Computed values

- CSn₉ (R3m): SevenNet-l3i5 (machine-learned potential) G_VRH 10.74 GPa, modulus of elasticity (Hill average) 29.89 GPa, elastic tensor component C11 57.19 GPa, elastic tensor component C12 37.83 GPa, elastic tensor component C13 36.93 GPa, elastic tensor component C33 78.80 GPa
- MgO₂Zn (I4₁/amd): mBJ theoretical energy band gap 3.73 eV [experiment: MgO2Zn (alloy, P63mc): band gap 4.5 eV (film)]
- Cu₂SSe₂Sn (Cmc2₁): LDA (remark: doubtful: it includes the strain energy of another functional's geometry) formation energy per atom -0.23 eV atom⁻¹
- AlAsGaN (P222₁), -2% biaxial strain in the (010) plane: N12-SX (remark: doubtful: the average over energy may be far from the value at the Fermi level itself, and can even change the other way) average DOS within approximately ±0.2 eV of the Fermi level 0.099 states/eV per atom
- Mn₂Si₂Y (Fmmm): r²SCAN+SOC theoretical energy band gap 0.00 eV
- tungsten digermanide (I4/mmm), +2% biaxial strain in the (001) plane: r²SCAN volume 15.5 Å³ per atom
- BeCdZn2Se4 (Cm): r²SCAN static dielectric constant κ 9.5
- AlCuSSe (Cc): PBEsol volume 19.6 Å³ per atom
- Cr₃MoNb₂ (R3̄m): PET-OMat-S (machine-learned potential) lowest ω_opt(Γ) (< 0 if imaginary) 151.8 1/cm
- CuSSe₂SnY (Cc), +2.4% biaxial strain in the (100) plane, other dimensions held: HSE06 theoretical Eg (direct) 2.199 eV
- BeMg₃Te₄ (P4̄3m): HSE06 (remark: without LO-TO splitting) maximum zone-center phonon frequency (no LO-TO splitting) 404 1/cm
- FeCo4Mn (P6/mmm), +2.4% uniaxial strain along [0001]: SevenNet-0 (machine-learned potential) strain energy 5.045 meV atom⁻¹, stress along the uniaxial loading direction (positive for tension) 6.040 GPa
- AlAs₃Ga₃N (Pmm2), on the lattice of Ga3AlP3N: r²SCAN lowest ω_opt(Γ) (< 0 if imaginary) 64.60 1/cm
- In3Ga2B2N7 (R3m): PBEsol volume 11.5 Å³ per atom
- I₄K₂RbTl (P2/m): rSCAN (remark: doubtful: it includes the strain energy of another functional's geometry) formation energy per atom -1.57 eV atom⁻¹
- S₂Se₂SnTi (Imm2): r²SCAN volume 23.8 Å³ per atom